DFT results

## MgSc3W6N12 (P312)
DFT (r2SCAN) results
V/N: 10.7 Å³/atom

## Be2CaP2 (No. 164)
r²SCAN+rVV10 results
V/N: 15.9 Å³/atom

## Be2Cu2Te3 (No. 119)
HSE06+D3 results
V/N: 19.9 Å³/atom

## BiTlO2 (No. 15)
r²SCAN+rVV10 results
V/N: 20.4 Å³/atom

## LaPb4CsF12 (No. 5)
DFT (r2SCAN) results
V/N: 18.1 Å³/atom

## In4NiPa2Te2 (No. 139)
DFT (r2SCAN) results
V/N: 25.3 Å³/atom

## TbSrNaCl6 (No. 143)
DFT (r2SCAN) results
V/N: 23.5 Å³/atom

## 3R-moly disulfide (No. 160)
r²SCAN+D4 results
V/N: 18.1 Å³/atom
measured: volume 17.68 Å³/atom (diffraction)

## Ba2YBiO6 (R-3)
DFT (r2SCAN) results
V/N: 15.9 Å³/atom
measured: Ba2YBiO6 (Fm-3m): volume 15.73 Å³/atom (diffraction)

## La2ON (No. 123)
DFT (r2SCAN) results
V/N: 17.8 Å³/atom

## TlAlS2 (C2/c)
DFT (r2SCAN) results
V/N: 25.7 Å³/atom

## LuOI (lutetium oxide iodide) (No. 129)
r²SCAN+D4 results
V/N: 22.9 Å³/atom
measured: volume 22.80 Å³/atom (293 K, diffraction)

## BaAsO2I (No. 63)
r²SCAN+rVV10 results
V/N: 23.2 Å³/atom

## Hf2Pb (P4/nmm)
r²SCAN+rVV10 results
V/N: 24.6 Å³/atom

## SnIrNb (No. 189)
DFT (r2SCAN) results
V/N: 18.3 Å³/atom

## RhLa2Si (No. 38)
DFT (r2SCAN) results
V/N: 25.1 Å³/atom